Simulation summary

compound	symmetry	case	functional	remark	volume [Å³/atom]	measured
Mn3SnN	No. 63	-	HISS	doubtful: it relaxed to a cell whose proportions differ from the given one's by over 8%	17	-
calcite-type manganese(II) carbonate	-	uniaxial strain ∥ [0001]: +1%	MACE-MPA-0 (machine-learned potential)	-	11	unstrained MnCO3 (R-3c): volume = 10.29 Å³/atom (295 K, diffraction)
Ca2N2S	No. 15	pressure: 2 GPa	PBEsol	-	16	-
CaNi2AlSi	I-4m2	-	MACE-MPA-0 (machine-learned potential)	-	16	-
MgCdGe	No. 216	uniaxial strain ∥ [111]: +2.25%	LDA	-	21	-
AuGaSeTe	No. 187	-	optB88-vdW	-	29	-
IrSbS	No. 14	-	r2SCAN	-	19	IrSbS (Pca21): volume = 18.23 Å³/atom (diffraction)
CSi7	No. 115	-	GFN1-xTB (tight binding)	-	19	-
WGeO4	No. 123	-	r2SCAN	-	10	-
NbRuCoPt	Pmmm	-	PBEsol	-	14	-
SrNb2Se6	No. 162	-	HSE06	-	28	-
CoPtNi2Cu4	No. 107	-	PBEsol	-	12	-
Kr	Fm-3m	-	rVV10	-	42	-
Y2ScInN4	I-4m2	-	r2SCAN	-	13	-
K2Al2O2TeS	No. 25	-	PBEsol	-	22	-
IrGe	No. 216	-	HSE06	-	20	IrGe (Pnma): volume = 15.37 Å³/atom (diffraction)